AlBNP (R3m) was studied in PBE+D3, where its volume equals 11 Å³ per atom.
Within LDA, NaBiTe2 (R-3m) is found to have a volume of 31 Å³ per atom.
Within PBEsol, monoclinic HfO2 (P21/c) (remark: doubtful) is found to have a volume of 11 Å³ per atom. Measurements on HfO2 (P21/c) find a volume of 11.53 Å³/atom (diffraction).
WGeSi (P4/nmm) was studied in r²SCAN, where its volume equals 14 Å³ per atom.
Within PBEsol, TaW2Mo (Pmmm) is found to have a volume of 16 Å³ per atom.
Within r²SCAN, smithsonite (ZnCO3) is found to have a volume of 9 Å³ per atom. When ZnCO3 (R-3c) is measured, the volume is 9.39 Å³/atom (diffraction).
Within PBEsol, AuI (F-43m) is found to have a volume of 32 Å³ per atom. Measurements on AuI (P42/ncm) find a volume of 32.48 Å³/atom (diffraction).
brucite MgH2O2 (P-3m1) (+3% biaxial strain in the (0001) plane) was studied in PBE+D3(BJ), where its volume equals 8 Å³ per atom. In the lab, unstrained MgH2O2 (P-3m1) shows a volume of 8.20 Å³/atom (diffraction).
MgO (4.5 GPa) was studied in PBEsol, where its volume equals 9 Å³ per atom. Experimentally, MgO (Fm-3m) at ambient pressure has a volume of 9.31 Å³/atom (296 K, diffraction).
Within optB88-vdW, antiperovskite La3InN (Pm-3m) is found to have a volume of 28 Å³ per atom. In the lab, it shows a volume of 26.96 Å³/atom (diffraction).
Within PET-OMAD-S (machine-learned potential), YCuAs2 (P4/nmm) is found to have a volume of 18 Å³ per atom. Experiment gives it a volume of 18.67 Å³/atom (293 K, diffraction).
B3 ZnO ([111] axis strained uniaxially by -4.5%) was studied in SCAN, where its volume equals 12 Å³ per atom. In the lab, unstrained ZnO (P63mc) shows a volume of 11.80 Å³/atom (diffraction).
Within PET-OMat-S (machine-learned potential), AuZn2 (Fm-3m) is found to have a volume of 19 Å³ per atom.
zinc-blende GaP (F-43m) (-3% biaxial strain in the (111) plane) was studied in GFN1-xTB (tight binding), where its volume equals 22 Å³ per atom. As measured, unstrained GaP (F-43m) has a volume of 20.24 Å³/atom (diffraction).
α-MgH2 was studied in MACE-MPA-0+D3(BJ) (machine-learned potential), where its volume equals 10 Å³ per atom. As measured, it has a volume of 10.27 Å³/atom (diffraction).
KTaO3 (Pm-3m) was studied in PBE, where its volume equals 13 Å³ per atom. Experiment gives it a volume of 12.69 Å³/atom (298 K, diffraction).
Within PBEsol, O3-NaScO2 (8 GPa) is found to have a volume of 11 Å³ per atom. In experiments on NaScO2 (R-3m) at ambient pressure, the volume is 11.77 Å³/atom (diffraction).
wurtzite SiGe (P6_3mc) was studied in SevenNet-l3i5 (machine-learned potential), where its volume equals 22 Å³ per atom.
cubic Ag2O (Pn-3m) (at 12 GPa) was studied in WC, where its volume equals 16 Å³ per atom. Experimentally, Ag2O (Pn-3m) at ambient pressure has a volume of 17.50 Å³/atom (diffraction).
GaAl2Sb3 (I-4m2) was studied in PET-OMAD-S (machine-learned potential), where its volume equals 29 Å³ per atom.
TaNbAg2 (P4/mmm) was studied in PBEsol, where its volume equals 17 Å³ per atom.
Within PBEsol, GaBAs2 (P-4m2) is found to have a volume of 18 Å³ per atom.
Within GFN1-xTB (tight binding), Cu (Fm-3m) (-1.6% biaxial strain in the (001) plane) is found to have a volume of 14 Å³ per atom. In the lab, unstrained Cu (Fm-3m) shows a volume of 11.81 Å³/atom (diffraction).
GaAs ([001] axis strained uniaxially by +3%) was studied in GFN1-xTB (tight binding), where its volume equals 24 Å³ per atom. When unstrained GaAs (F-43m) is measured, the volume is 22.59 Å³/atom (diffraction).